Computed values

Within DFT-PBE, CdCo₂O₃ [No. 12] is found to have an a of 5.547 Å, a lattice constant b of 3.135 Å, a length of lattice vector c of 7.395 Å, a ρ of 7.189 g/cc, an average nearest-neighbor distance of 2.121 Å and a β (conventional cell) of 91.69 degrees.

ordered Cd₀.₇₅Zn₀.₂₅Se [No. 6] (under 4 GPa pressure) was studied in DFT-PBEsol, where its a equals 6.787 Å, its lattice constant b equals 4.113 Å, its length of lattice vector c equals 7.176 Å, its ρ equals 5.956 g/cc, its average nearest-neighbor distance equals 2.489 Å and its shortest Zn–X distance (X in the first shell) equals 2.398 Å.

Within DFT-PBEsol, cubic GeTe [Fm-3m] is found to have an a of 5.904 Å, a ρ of 6.462 g/cc and an average nearest-neighbor distance of 2.952 Å. Experiment gives it a = 5.996 Å (rock salt) and a density of 6.16 g/cm³ (cubic, 298 K).

NaLaZr₂O₆ [No. 123] (under 12 GPa pressure) was studied in DFT-PBE, where its a equals 4.011 Å, its length of lattice vector c equals 8.228 Å, its ρ equals 5.523 g/cc and its average nearest-neighbor distance equals 2.178 Å.

Within DFT-PBEsol, Rb₃Ca₂Cl₇ [No. 139] is found to have an a of 5.311 Å, a length of lattice vector c of 26.79 Å, a ρ of 2.570 g/cc, an average nearest-neighbor distance of 2.832 Å, a shortest Rb–X distance (X in the first shell) of 3.177 Å and a distance from rubidium to the furthest atom in its first coordination sphere of 3.784 Å.

Within DFT-PBEsol, MoPt2-type VPt₂ [No. 71] is found to have an a of 2.709 Å, a lattice constant b of 3.781 Å, a length of lattice vector c of 8.304 Å, a ρ of 17.22 g/cc and an average nearest-neighbor distance of 2.673 Å. Measurements on it find a = 2.73, b = 3.8, c = 8.323 Å (diffraction, on the paper's own axes).

Within rev-vdW-DF2, manganese iodide (MnI₂) [No. 12] (+0.8% [010] uniaxial strain) is found to have an a of 7.096 Å, a lattice constant b of 4.117 Å, a length of lattice vector c of 6.732 Å, a ρ of 5.213 g/cc, an average nearest-neighbor distance of 2.884 Å and a shortest Mn–X distance (X in the first shell) of 2.884 Å. Experiment gives unstrained MnI2 (P-3m1) a density of 5 g/cm³.

Within DFT-PBEsol, cubic boron phosphide is found to have an a of 4.521 Å, a ρ of 3.003 g/cc and an average nearest-neighbor distance of 1.958 Å. In experiments on BP (F-43m), a = 4.538 Å and the density is 2.97 g/cm³ (cubic, theoretical density).

Within DFT-r2SCAN, TaNb₂N₃ [No. 31] (biaxially strained by +0.8% in the (001) plane) is found to have an a of 2.972 Å, a lattice constant b of 8.712 Å, a length of lattice vector c of 5.085 Å, a ρ of 10.31 g/cc, an average nearest-neighbor distance of 2.229 Å and a shortest Nb–X distance (X in the first shell) of 2.228 Å.

CuAu-ordered GaAlAs2 [P-4m2] (-2% biaxial strain in the (001) plane) was studied in DFT-PBE, where its a equals 3.981 Å, its length of lattice vector c equals 5.834 Å, its ρ equals 4.428 g/cc, its average nearest-neighbor distance equals 2.466 Å, its shortest Ga–X distance (X in the first shell) equals 2.472 Å and its distance from gallium to the furthest atom in its first coordination sphere equals 2.472 Å.

ordered Ta₀.₅Nb₁.₅CN [No. 166] (biaxially strained by -1.6% in the (0001) plane) was studied in DFT-PBE, where its a equals 3.099 Å, its length of lattice vector c equals 31.27 Å, its ρ equals 9.805 g/cc, its average nearest-neighbor distance equals 2.205 Å, its shortest N–X distance (X in the first shell) equals 2.200 Å and its distance from nitrogen to the furthest atom in its first coordination sphere equals 2.232 Å.

Within DFT-PBEsol, Ta3WC4 [R-3m] is found to have an a of 3.123 Å, a length of lattice vector c of 30.55 Å, a ρ of 14.96 g/cc, an average nearest-neighbor distance of 2.200 Å, a shortest C–X distance (X in the first shell) of 2.185 Å and a distance from carbon to the furthest atom in its first coordination sphere of 2.219 Å.

Within DFT-PBE, ordered Sn₀.₅Ge₀.₅ [No. 119] (biaxially strained by +1% in the (110) plane) is found to have an a of 5.564 Å, a length of lattice vector c of 3.112 Å, a ρ of 6.597 g/cc, an average nearest-neighbor distance of 2.889 Å, a shortest Ge–X distance (X in the first shell) of 2.889 Å and a distance from germanium to the furthest atom in its first coordination sphere of 3.112 Å.

ordered WSe₁.₂₅Te₀.₇₅ [No. 8] (+1.5% [001] uniaxial strain) was studied in PBE+D3(BJ), where its a equals 27.06 Å, its lattice constant b equals 3.353 Å, its length of lattice vector c equals 5.887 Å, its ρ equals 9.600 g/cc, its average nearest-neighbor distance equals 2.585 Å and its shortest Te–X distance (X in the first shell) equals 2.716 Å.

Within DFT-PBEsol, ordered In₀.₅Ga₀.₅N [No. 156] (-1% [0001] uniaxial strain) is found to have an a of 3.360 Å, a length of lattice vector c of 10.88 Å, a ρ of 6.638 g/cc, an average nearest-neighbor distance of 2.004 Å, a shortest N–X distance (X in the first shell) of 1.921 Å and a distance from nitrogen to the furthest atom in its first coordination sphere of 2.160 Å.

nickel monosilicide (NiSi) [No. 59] (-1.5% [001] uniaxial strain) was studied in DFT-r2SCAN, where its a equals 3.012 Å, its lattice constant b equals 3.259 Å, its length of lattice vector c equals 4.593 Å, its ρ equals 6.393 g/cc, its average nearest-neighbor distance equals 2.294 Å and its shortest Si–X distance (X in the first shell) equals 2.294 Å. Measurements on NiSi (Pmmn) find a = 3.027 Å (powder XRD, on the paper's own axes). Measurements on unstrained NiSi (orthorhombic, Pnma) find a density of 5.92 g/cm³ (theoretical density).